Computed values

HSE06 hybrid DFT predicts that ordered Sc0.6Al0.4N (space group R-3m, rhombohedral) ((0001) plane strained biaxially by +2%) has an atomic volume of 10 A^3/atom.

vdW-DF2 gives LiBS2 (space group I-42d, tetragonal) a ΔHf of -1.0 eV per atom.

PET-OMat-S (machine-learned potential) gives CeCuGe (space group P6_3/mmc, hexagonal) ((0001) plane strained biaxially by -1.6%) (remark: without LO-TO splitting) a maximum zone-center phonon frequency (no LO-TO splitting) of 241 cm⁻¹.

r2SCAN meta-GGA gives Ba3Sn2O7 (space group Cmmm) (+2% biaxial strain in the (001) plane, other dimensions held) a lowest optical phonon frequency at Γ (imaginary shown as negative) of 33.67 cm⁻¹, a mean high-frequency relative permittivity of 4.038 and a direction-averaged n(0) of 2.010.

DFT-LDA gives WMoS4 (space group P-6m2) a calculated Eg (direct) of 1.488 eV. Experiment gives Mo0.5W0.5S2 (alloy, 2H, P63/mmc) a smallest direct gap of 1.94 eV (80 K, reflectance spectroscopy).

MACE-MPA-0 (machine-learned potential) gives Mg2Pb3S5 (space group R-3m, rhombohedral) (uniaxially strained by +2% along [1-100]) an atomic volume of 23 A^3/atom.

HSE06 hybrid DFT gives Nb2Tl (space group I4/mmm, tetragonal) an atomic volume of 19 A^3/atom.

LAK gives Cs3Nb2BiO9 (space group P-3m1, trigonal) (remark: doubtful) a harmonic mean of the directional hole effective masses of 1.458 m₀.

r2SCAN+D3(BJ) predicts that ordered MoSe1.5Te0.5 (space group P-6m2, hexagonal) has a c13 of 11.47 GPa, a c33 of 51.28 GPa, a c44 of 17.16 GPa and a Poisson's ratio (Hill) of 0.212.

r2SCAN meta-GGA gives Gd2AsO2 (space group I4/mmm, tetragonal) an atomic volume of 19 A^3/atom.

DFT (PBEsol) gives Ta4NbCN4 (space group P3m1) a lowest optical phonon frequency at Γ (imaginary shown as negative) of 84.27 cm⁻¹, a 300 K lattice-scattering resistivity in the basal plane of 15.25 μΩ cm, a c-axis ρe-ph at 300 K of 191.7 μΩ cm, a dimensionless electron–phonon coupling λel-ph of 0.207 and a mean free path of electrons at 300 K of 9.550 nm.

DFT-LDA predicts that Pt3Au (space group Cmmm) has an electronic density of states near the Fermi level (within about 0.2 eV) of 1.180 states/eV per atom.

RPA@r2SCAN predicts that ZrNbCN (space group P4/mmm, tetragonal) (remark: doubtful: it includes the strain energy of another functional's geometry) has a ΔHf of -1.2 eV per atom.

r2SCAN+SOC gives TaPt3 (space group Pm-3m) a ΔHf of -0.6 eV per atom.

DFT-LDA gives In4NAs3 (space group P3m1) an electronic density of states near the Fermi level (within about 0.2 eV) of 0.103 states/eV per atom.

PBEsol+DMFT predicts that ScNi4Cu (space group F-43m) has a largest lasting magnetic moment of any d shell in the paramagnetic regime of 0.138 μB, a largest unscreened (instantaneous) d-shell local moment of 1.009 μB and a m*/m_band of 1.562.